Measurements on Ag (Fm-3m) find a volume of 17.06 Å³/atom (diffraction). According to rSCAN, fcc Ag has a cell volume per atom of 17.3 Å3/atom. At the PBEsol level, Pb2TiHfO6 in Amm2 shows a cell volume per atom of 13.2 Å3/atom. According to PET-OMAD-S (machine-learned potential), Au4NCl in I-4m2 (at 4 GPa) has a cell volume per atom of 17.1 Å3/atom. As measured, unstrained Te (P3121) has a volume of 33.94 Å³/atom (diffraction). At the PBE level, Te in Pm-3m (+2% biaxial strain in the (001) plane) shows a cell volume per atom of 33.7 Å3/atom. According to r2SCAN+D3(BJ), orthorhombic ReNb₂WS₈ in Pmm2, orthorhombic (-2% biaxial strain in the (001) plane) has a cell volume per atom of 17.8 Å3/atom. According to PBE, rhombohedral CoMnC₂O₆ in R3̄, rhombohedral has a cell volume per atom of 10.0 Å3/atom. At the PBEsol level, orthorhombic CaS₃ in Pmm2, orthorhombic (at 2 GPa) (remark: doubtful: the k-mesh, or the interpolation on it, may be too coarse) shows a cell volume per atom of 20.1 Å3/atom. At the PET-OMat-S+D3(BJ) (machine-learned potential) level, orthorhombic AlGa₄In₂As₇ in Imm2, orthorhombic shows a cell volume per atom of 24.4 Å3/atom. At the Stillinger-Weber (force field) level, CdZnS2 in P63mc (+1% biaxial strain in the (10-10) plane) shows a cell volume per atom of 22.4 Å3/atom. At the PBE level, rhombohedral AlFeLa₂O₆ in R3̄, rhombohedral (remark: not the ground state) shows a cell volume per atom of 11.8 Å3/atom. At the r²SCAN level, monoclinic WTi₃Si₈ in Cm, monoclinic shows a cell volume per atom of 14.0 Å3/atom. At the PBEsol level, orthorhombic CdCuAg in Imma, orthorhombic shows a cell volume per atom of 16.4 Å3/atom. According to PBEsol, L11 CuNi (-1% biaxial strain in the (0001) plane) has a cell volume per atom of 10.6 Å3/atom. At the PET-OMat-S+D3(BJ) (machine-learned potential) level, Sc2GaIn3N6 in Cm (-3% biaxial strain in the (100) plane) shows a cell volume per atom of 11.7 Å3/atom. According to PBEsol+D3(BJ), LiInO2 in Cmmm has a cell volume per atom of 12.9 Å3/atom. At the MACE-MPA-0 (machine-learned potential) level, tetragonal ZrSnGe₂ in P4̄m2, tetragonal shows a cell volume per atom of 29.7 Å3/atom.